First-principles data

- GeC5Si2 (space group Cm, monoclinic): r²SCAN volume 9.5 Å³ per atom
- CeYNi6B4 (space group P6/mmm, hexagonal): PBEsol density of states within about 0.4 eV of the Fermi level 0.919 states/eV per atom, spin polarisation near the Fermi level 15.97 %, largest spin moment on one atom 0.334 μB
- ZnSnO3 (space group R32): RPBE calculated band gap 1.36 eV [experiment: ZnSnO3 (R-3): optical gap = 3.7 eV (at an unstated temperature, by optical absorption)]
- Ti2N2O (space group Cmc2_1, orthorhombic): MACE-MPA-0 (machine-learned potential) volume 16.9 Å³ per atom
- ordered Na0.5Li0.5Cl (space group P4/mmm, tetragonal): LDA elastic constant C13 14.82 GPa, elastic constant C33 74.38 GPa, elastic constant C44 16.73 GPa, Poisson's ratio (Hill average) 0.247, longitudinal speed of sound in a polycrystal 5.264 km/s, transverse speed of sound in a polycrystal 3.051 km/s
- HgZnSiS4 (space group I-4), on the lattice of HgZnSiSe4: PET-OMAD-S (machine-learned potential) elastic constant C44 26.59 GPa
- Ni4AgCuSn2 (space group R-3m, rhombohedral): PET-OMat-S (machine-learned potential) volume 14.0 Å³ per atom
- RuCo2Ni2Si10 (space group R-3m, rhombohedral), +1% equibiaxial strain in (0001): PBEsol strain normal to the (0001) plane -0.702 %
- MgCu3S4 (space group P4mm), at 16 GPa: LDA density of states within about 0.2 eV of the Fermi level 0.319 states/eV per atom
- MgSiN2 (space group R3m), -3% biaxial strain in the (0001) plane: HSE06@PBE calculated band gap 2.91 eV [experiment: unstrained MgSiN2 (wurtzite-type superstructure, orthorhombic, Pna21): band gap = 5.6 eV (powder, X-ray absorption and emission spectroscopy)]
- indium(III) iodide (InI3), two-dimensional structure: HSE06@PBE ionization potential 6.98 eV
- LaLi2In (space group Fm-3m, cubic), at 2 GPa: PET-OMat-S (machine-learned potential) volume 21.5 Å³ per atom